Formula; Space group; Case; Theory; Remark; Result; expt.
orthorhombic copper metagermanate; Pmma; -; r2SCAN+D3, with HSE06's ε∞; -; static dielectric constant 6.7; -
orthorhombic palladium diselenide; -; -; r2SCAN+D4; -; mean atomic volume 22.3 Å³ per atom; volume = 21.20 Å³/atom (diffraction)
Ba4B11O20F; Cmc2_1; -; BLYP; -; E_f -2.81 eV/atom; -
copper diphosphide (CuP2); P2_1/c; -; DFT-PBE; -; mean atomic volume 16.3 Å³ per atom; volume = 16.14 Å³/atom (diffraction)
Heusler Ni2TiGa; Fm-3m; -; DFT-HSE06; -; mean atomic volume 12.4 Å³ per atom; volume = 12.71 Å³/atom (diffraction)
yttrium tetraboride (YB4); P4/mbm; -; BEEF-vdW; -; mean atomic volume 10.1 Å³ per atom; volume = 10.16 Å³/atom (diffraction)
DyNiSb; F-43m; -; DFT-PBEsol; -; cell parameter a 6.257 Å; a = 6.298 Å (MgAgAs type (half-Heusler))
rutile manganous fluoride; P4_2/mnm; -; r2SCAN+D4; -; "C33 171 GPa; C44 28.2 GPa; C66 73.7 GPa"; C33 = 167.6 GPa (rutile, single crystal, resonance frequency), C44 = 31.85 GPa (rutile, single crystal, 300 K, ultrasonic velocity), C66 = 69.7 GPa (295 K, average of earlier room-temperature measurements)
pyrite-type OsS2; Pa-3; -; DFT-HSE06; -; calculated band gap E_g 1.08 eV; optical gap = 2.0 eV (300 K, direct)
CrSi; P213; -; vdW-DF2; -; net magnetization 0.26 μ_B/atom; -
inverse spinel magnesium ferrite; Imma; -; PBE+D3; D3 may have made this false; "cell parameter a 5.871 Å; unit-cell parameter b 5.962 Å; cell parameter along the c axis 8.283 Å"; -
K2AgIn3Se6; C2/c; -; r2SCAN0; -; E_f -1.02 eV/atom; -
B2 RhGa; Pm-3m; -; r2SCAN+rVV10; -; E_f -0.74 eV/atom; formation enthalpy = -146.4 kJ/mol (powder, high-temperature direct synthesis calorimetry)
orthorhombic disilver sulfate; -; -; r2SCAN+D3; -; E_f -0.99 eV/atom; formation enthalpy = -716 kJ/mol, or -1.06 eV/atom (298.15 K, evaluated thermochemical table)
zircon-type dysprosium orthovanadate; -; -; DFT-PBEsol; -; "C33 327 GPa; C44 46.3 GPa; C66 17.3 GPa"; C66 = 15 GPa (tetragonal I4_1/amd, 298 K, Brillouin scattering)
Fe2Ge3; P-4c2; -; rVV10; -; mean atomic volume 14.2 Å³ per atom; -
cubic perovskite KMnF3; Pm-3m; -; r2SCAN+rVV10; -; mean atomic volume 14.5 Å³ per atom; volume = 14.66 Å³/atom (190 K, diffraction)
tetragonal potassium azide; I4/mcm; -; r2SCAN+D3; -; static dielectric constant 5.0; static permittivity = 6.9
AlB2-type titanium diboride; -; -; optB86b-vdW; -; "orientation-averaged shear modulus G 258 GPa; tensile modulus (isotropic) 579 GPa; isotropic Poisson's ratio 0.124; C11 651 GPa; C12 69.7 GPa; C13 109 GPa"; shear modulus = 263 GPa (isotropic average), Young's modulus = 540 GPa (ceramic, density 4.5 g/cm3), Poisson's ratio = 0.11 (ceramic, hot pressed), C11 = 690 GPa (single crystal), C12 = 49 GPa (by resonant ultrasound spectroscopy, on a single crystal), C13 = 93 GPa (single crystal, dynamic resonance)
α-strontium; -; -; AM05; -; "orientation-averaged shear modulus G 6.91 GPa; tensile modulus (isotropic) 17.3 GPa; isotropic Poisson's ratio 0.253; C11 14.7 GPa; C12 10.2 GPa; C13 10.2 GPa"; shear modulus = 6.03 GPa, Young's modulus = 15.6 GPa, Poisson's ratio = 0.28 (fcc, polycrystal), C11 = 14.7 GPa (single crystal, 298 K), C12 = 9.9 GPa (single crystal, 298 K)
B1 ytterbium(II) telluride; -; -; HSEsol; -; calculated direct gap E_g^dir 1.53 eV; -
1T-chromium ditelluride; -; -; r2SCAN+D3; D3 may have made this false; "longitudinal acoustic velocity (v_L) 3.06 km s⁻¹; transverse sound velocity v_t 1.59 km s⁻¹; characteristic Debye temperature Θ 175 K"; -
lutetium nickel borocarbide (LuNi2B2C); I4/mmm; -; HSEsol; -; net magnetization 0.06 μ_B/atom; -
Sm-211 (BaSm2CuO5); -; -; B3LYP; 4f levels left out; calculated direct gap E_g^dir 3.68 eV; -
TbPO4; I41/amd; -; DFT-PBE; -; static dielectric constant 9.3; static permittivity = 8.5 (ceramic, microwave frequency)
Ce3Al; P63/mmc; -; r2SCAN+D4; in its own antiferromagnetic order; net magnetization 0.00 μ_B/atom; -
CsCl-type thallium monobromide; Pm-3m; -; DFT-PBE; -; mean atomic volume 33.3 Å³ per atom; volume = 31.52 Å³/atom (diffraction)
monocalcium dialuminate (CaAl4O7); C2/c; -; LAK; -; mean atomic volume 12.5 Å³ per atom; volume = 12.42 Å³/atom (295 K, diffraction)
thenardite (disodium sulfate); -; -; HSE06+D3; -; static dielectric constant 5.1; static permittivity = 7.9 (298 K)
cesium triiodogermanate (CsGeI3); R3m; based on the r²SCAN-rVV10 crystal structure; an optimally tuned hybrid with spin-orbit coupling; -; calculated direct gap E_g^dir 1.27 eV; band gap = 1.63 eV
lithium magnesium vanadium oxide LiMgVO4; Cmcm; -; DFT (LDA); -; E_f -2.80 eV/atom; -
Heusler Ru2TiSn; Fm-3m; -; DFT-PBEsol; -; cell parameter a 6.221 Å; -